Calculated properties

NbSbTe4 [P2/m, no. 10], Mo_Nb center, 1 in 4 by PBEsol → lattice parameter a 6.199 Å, b lattice parameter 3.759 Å, c 7.467 Å, ⟨d⟩ from the doped site to its 6 NNs 2.732 Å, volumetric strain based on volume per atom -1.171 %
Fe2Si2Zr [I4/mmm, no. 139], (100) surface plane, 5.7 Å film by PET-OMat-S (machine-learned potential) → surface formation energy 2.49 J m-2
Sn3Si2GeO12 [P1] by PBE → mean atomic volume 16.1 Å3/atom
AsGa2P [Cm, no. 8] by PBEsol → calculated band gap E_g 0.87 eV; vs expt.: GaP0.5As0.5 (alloy, F-43m): band gap 2.05 eV
Sn8Te3SSe4, sheet by PBE → valence band maximum below the vacuum level 3.86 eV
AlCoCuTi [P4mm, no. 99], (110) surface plane, 4.0 Å film by PBEsol → D(E) averaged from about 0.2 eV below to about 0.2 eV above E_F 0.853 states/eV per atom
MoPt2Si3 [Pmc21, no. 26], Al_Si center (next to 2 Mo, 4 Pt and 2 Si), 1 in 12 by PBEsol → lattice parameter a 3.491 Å, b lattice parameter 9.165 Å, c 5.476 Å, ⟨d⟩ from the doped site to its 8 NNs 2.608 Å, volumetric strain based on volume per atom 0.435 %
orthorhombic InS, (001) surface plane, 7.9 Å film by PBEsol → electron affinity (EA) 4.32 eV
Mg2Mo3O8 [P63mc, no. 186], N_O center (next to 1 Mg and 3 Mo), 1 in 16 by PBEsol (remark: doubtful: the cell's symmetry or starting geometry may have kept it from a lower structure) → D(E) averaged from about 0.4 eV below to about 0.4 eV above E_F 0.213 states/eV per atom
CGePb2 [R3m, no. 160], (11-20) surface plane, 6.2 Å film by PBEsol → D(E) averaged from about 0.2 eV below to about 0.2 eV above E_F 0.367 states/eV per atom
Sn2AsBr [Pmn21], sheet, 1 layer by HSE06 → valence band maximum below the vacuum level 5.43 eV
rock-salt NbC [Fm-3m], (001) surface, 9.0 Å film by r2SCAN → WF 3.50 eV; vs expt.: NbC (Fm-3m): work function 3.8 eV
MgZnO2 [P3m1], neutral Zn vacancy, under -4.5% of biaxial strain in the (0001) plane, 36-atom cell by PBEsol (remark: doubtful: the moment doesn't fit the electron count, so bands are partly filled on this k-mesh) → net spin magnetisation per cell 1.789 μB, largest atomic spin magnetic moment 0.236 μB
Ge2Ir2PdPtSi2 [Pm, no. 6] by PBEsol → D(E) averaged from about 0.4 eV below to about 0.4 eV above E_F 0.182 states/eV per atom, alloy formation enthalpy from the Pm parent compounds PtPd3Ge2Si2 and PtIr3Ge2Si2 -26.11 meV atom⁻¹
GaSe, Ga_Se^{0} center in a sheet, 36-atom cell by r2SCAN (remark: doubtful) → WF 5.13 eV
Zr3STe5 [P3m1], Bi substituting for Te (site 4 of 5), 1 in 20 by PBE+D3(BJ) → lattice parameter a 3.816 Å, c 19.40 Å, ⟨d⟩ from the doped site to its 3 NNs 3.034 Å, volumetric strain based on volume per atom -0.516 %
Cd2SeTe [R3m, no. 160], under -1.2% of biaxial strain in the (0001) plane ({111} on the underlying cubic axes) by PBE+D3 → calculated electronic gap between occupied and empty levels 0.117 eV
Ge2LaTi [Cmcm, no. 63], (001) surface plane, 4.1 Å film by PBEsol → surface formation energy 1.41 J m-2
Pd [Fm-3m] by RPBE (remark: doubtful) → D(E) averaged from about 0.4 eV below to about 0.4 eV above E_F 1.637 states/eV per atom
NbTe4 [P4/mcc, no. 124] by PBEsol → ΔE_f -0.34 eV atom⁻¹
AgAl3 [Pm-3m, no. 221], Va_Ag^{0} center, 32-atom cell, Al-rich by TPSS (remark: doubtful: it includes the strain energy of another functional's geometry) → formation enthalpy 0.89 eV
C2N3Ti5 [C2/m, no. 12], P_C center, 1 in 6 by r²SCAN+D3(BJ)-ATM → energy of substitution 2.06 eV
A15 Nb3Sn [Pm-3n], neutral Nb vacancy, 32-atom cell, Nb-rich by r2SCAN → formation enthalpy 2.07 eV
NiAs-type BiNi, (10-10) surface plane, 10.7 Å film by PBEsol → surface formation energy 0.87 J m-2
Ir, (110) surface plane, 4.1 Å film by optB88-vdW → WF 5.11 eV; vs expt.: work function 5.42 eV (single crystal, (110) face, recommended value from a review of measurements)
NbO4Y [P21, no. 4], (100) surface plane, 15.3 Å film by PBEsol → electron affinity (EA) 4.24 eV
AlAs4In5P2 [Pmm2, no. 25], Zn_In center (site 2 of 3), 1 in 10 by r2SCAN → energy of substitution 0.73 eV
Sb2Te3 [Pnma, no. 62] by PET-OMAD-S+D3(BJ) (machine-learned potential) → lowest Γ-point phonon frequency excluding acoustic modes (imaginary reported as negative) 24.45 cm^-1
NbRe2Si8Ta [P-1, no. 2] by PBE → D(E) averaged from about 0.4 eV below to about 0.4 eV above E_F 0.210 states/eV per atom, alloy formation enthalpy from the C2/m parent compounds NbReSi4 and TaReSi4 -0.195 meV atom⁻¹
Ba4HfO16Si4Zr [P4, no. 75] by LDA → crystal density 5.184 g cm⁻³, mean nearest-neighbor separation 1.818 Å, lattice parameter a 8.697 Å, c 5.028 Å, mean Hf–neighbor distance (5 nearest neighbors) 2.006 Å, mean Zr–neighbor distance (5 nearest neighbors) 2.012 Å
BiSbTe3, Cd_Sb center in a sheet, 1 in 4 by PBEsol → calculated largest energy gap near the Fermi level 0.856 eV, calculated electronic gap between occupied and empty levels 0.000 eV
AlAs, (110) surface plane, 12.2 Å film by PBE+D3(BJ) → electron affinity (EA) 4.32 eV; vs expt.: AlAs (F-43m): electron affinity 3.5 eV (300 K)